Calculated properties

| compound | symmetry | case | experimental value | functional | result |
|---|---|---|---|---|---|
| orthorhombic Al₄PAs₂Sb | Pmm2 | - | - | DFT-PBE | directional harmonic mean hole mass ⟨1/m_h*⟩⁻¹ 0.356 m_0; Hill-averaged shear modulus G_H 38.15 GPa; Young's modulus E in the Hill approximation 95.70 GPa; ν_VRH 0.254; H_V (empirical estimate) 5.760 GPa |
| wurtzite AlSb | - | cell parameters taken from GaSb | unstrained AlSb (F-43m): longitudinal speed of sound 4.91 km/s, transverse speed of sound 2.84 km/s, Debye temperature 292 K; unstrained AlSb (zincblende, F-43m): Poisson's ratio 0.33 | MACE-MPA-0 (machine-learned potential) | elastic constant C44 22.52 GPa; ν_VRH 0.303; longitudinal acoustic velocity (polycrystalline average) 4.553 km/s; polycrystalline transverse sound velocity 2.419 km/s; Debye temperature derived from elastic moduli 259.9 K |
| ScBiSb₂Se₆ | - | two-dimensional structure | - | DFT-r2SCAN | m_e* 0.23 m_0 |
| rhombohedral Cd₃Zn₄S₄Se₃ | R3m | - | - | SevenNet-l3i5+D3(BJ) (machine-learned potential) | elastic constant C44 11.08 GPa |
| hexagonal NbWTe₄ | P6̄m2 | - | - | LAK | near-Fermi-level density of states (DOS, window half-width ≈ 0.2 eV) 0.507 states/eV per atom |
| tetragonal Ca₃VRuO₇ | I4mm | - | - | PBE+U | average volume per atom 12.2 A^3/atom |
| Ge2SSe3 | C2 | +1.2% biaxial strain in the (001) plane | - | DFT-PBEsol | theoretical E_g^dir 1.666 eV |
| orthorhombic Ti₂VWSi₈ | C222 | - | - | PET-MAD-S 1.6 (machine-learned potential) | ΔE_f -0.44 eV atom⁻¹ |
| tetragonal NiAuMg₂ | P4/mmm | under biaxial strain of -1% in the (110) plane | - | revPBE | near-Fermi-level density of states (DOS, window half-width ≈ 0.2 eV) 0.433 states/eV per atom; average band velocity magnitude at E_F 6.811 10⁵ m/s |
| orthorhombic TiOCl | Pmmn | under biaxial strain of -3% in the (001) plane | TiOCl (Pmmn): a = 3.361, b = 3.786, c = 8.045 Å (diffraction, on the paper's own axes); unstrained TiOCl (orthorhombic, Pmmn): density 3.14 g/cm³ | r2SCAN+D3(BJ) | cell parameter a 3.149 Å; cell length b 3.877 Å; cell length c 7.711 Å; crystal density 3.503 g/cc; mean nearest-neighbour (NN) spacing 2.091 Å; shortest Ti–neighbor distance in the first coordination shell 1.946 Å |
| GaSe | - | two-dimensional structure | - | DFT-HSE06 | theoretical electronic band gap 3.12 eV |
| monoclinic NaRb₃H₄ | C2 | - | - | PET-MAD-S 1.6 (machine-learned potential) | ΔE_f -0.20 eV atom⁻¹ |
| NiCu2Zn | P4/mmm | - | - | DFT-PBEsol | ΔE_f -0.14 eV atom⁻¹ |
| monoclinic Sn₆S₃SeTe₂ | C2/m | - | - | DFT-HSE06 | theoretical electronic band gap 0.00 eV |
| cubic NbC | Fm3̄m | cell parameters taken from VC | unstrained NbC (NaCl type, Fm-3m): band gap 0 eV (a metal, no gap) | DFT-PBE | theoretical electronic band gap 0.00 eV |
| MnPTe₃ | - | two-dimensional structure | - | DFT-PBE | near-Fermi-level density of states (DOS, window half-width ≈ 0.2 eV) 0.718 states/eV per atom; spin polarization ratio near the Fermi energy -45.64 %; largest local magnetic moment (spin contribution) 1.841 μB |